DFT (PBE) predicts that Bi2SnTe4 (Fmmm) has a mean atomic volume of 35.8 Å^3/atom. GFN1-xTB (tight binding) gives GeSiC2 (R3m) (3 GPa) a mean atomic volume of 12.5 Å^3/atom. GFN1-xTB (tight binding) predicts that hcp Ag (P63/mmc) has a mean atomic volume of 18.9 Å^3/atom. As measured, it has a volume of 17.81 Å³/atom (diffraction). DFT (PBEsol) predicts that ZnCu6 (R-3m) has a mean atomic volume of 11.6 Å^3/atom.